Computed values

With r²SCAN+rVV10, we obtain for the neutral Ti(Mo) defect (site 2 of 3) in Mo3TiTe8 (Pmm2) (24-atom host supercell) a density of states within about 0.4 eV of the Fermi level of 0.656 states/eV per atom.
Calculations on WNb2Si6 (C222) with AM05 yield a density of states within about 0.4 eV of the Fermi level of 0.307 states/eV per atom.
With MS2, we obtain for Si substituting for Ti in delta′-Ti2N (I41/amd) (12.5% Si) a density of states within about 0.4 eV of the Fermi level of 0.499 states/eV per atom.
With r²SCAN-L, we obtain for the Ru(Rh) defect in Zn3Rh2Y (P6/mmm) (1-in-12 replacement) a density of states within about 0.4 eV of the Fermi level of 0.653 states/eV per atom.
With r²SCAN, we obtain for the Ga(Ir) defect in A15 IrMo3 (1-in-8 replacement) a density of states within about 0.4 eV of the Fermi level of 0.962 states/eV per atom.
With optB88-vdW, we obtain for La2Ru2GeSi (P4mm) a density of states within about 0.4 eV of the Fermi level of 0.683 states/eV per atom.
Calculations on the Ga(Hg) defect (9-fold site) in Hg3Ca5 (Fmmm) (1-in-12 replacement) with GGA-PBEsol yield a density of states within about 0.4 eV of the Fermi level of 0.904 states/eV per atom.
Calculations on ZnRhCa (Pnma) with rMS-RPBEl yield a density of states within about 0.4 eV of the Fermi level of 0.427 states/eV per atom.
With GGA-PBEsol, we obtain for Pd5Ti3 (P4/mmm) a density of states within about 0.4 eV of the Fermi level of 0.772 states/eV per atom.
With HSE03, we obtain for Zr2BTe (P63/mmc) a density of states within about 0.4 eV of the Fermi level of 0.380 states/eV per atom.
When CuO (C2/c) is measured, the shear modulus is 47 GPa (polycrystal, measured elastic data extrapolated to full density) and the Young's modulus is 125 GPa (polycrystal, measured elastic data extrapolated to full density). With GGA-PBEsol, we obtain for CuO (P42/mmc) a density of states within about 0.4 eV of the Fermi level of 0.569 states/eV per atom, a shear modulus (Hill average) of 24.18 GPa, a Young's modulus (Hill average) of 69.16 GPa, an elastic constant C11 of 221.1 GPa, an elastic constant C12 of 89.37 GPa and an elastic constant C13 of 143.8 GPa.
Calculations on the Pb(Mg) defect in hcp Mg (1-in-36 replacement) with LDA yield a density of states within about 0.4 eV of the Fermi level of 0.337 states/eV per atom.
Calculations on the neutral Al(Si) defect in Al3Co2Si (Fd-3m) (24-atom host supercell) with mBEEF yield a density of states within about 0.4 eV of the Fermi level of 0.274 states/eV per atom.
Calculations on W (Pm-3n) with MS-B86bl (remark: doubtful: the average over energy may be far from the value at the Fermi level itself, and can even change the other way) yield a density of states within about 0.4 eV of the Fermi level of 0.412 states/eV per atom.
Calculations on Zn3Mg3Ni4Sr2 (Cmmm) with HSE yield a density of states within about 0.4 eV of the Fermi level of 0.400 states/eV per atom, a shear modulus (Hill average) of 30.84 GPa, a Young's modulus (Hill average) of 79.30 GPa, a highest zone-centre vibration of the computed cell of 350.1 cm⁻¹, a Poisson's ratio (Hill average) of 0.285 and a longitudinal speed of sound in a polycrystal of 4.506 km/s.
Calculations on the Cu(Ni) defect (next to 4 B, 6 Co, 1 Fe and 4 Ni) in Ni3Co4FeB4 (Amm2) (1-in-9 replacement) with GGA-PBEsol (remark: doubtful) yield a density of states within about 0.4 eV of the Fermi level of 0.872 states/eV per atom, a spin polarisation near the Fermi level of -16.23 %, a net spin moment of the cell of 10.26 μB and a largest spin moment on one atom of 1.919 μB.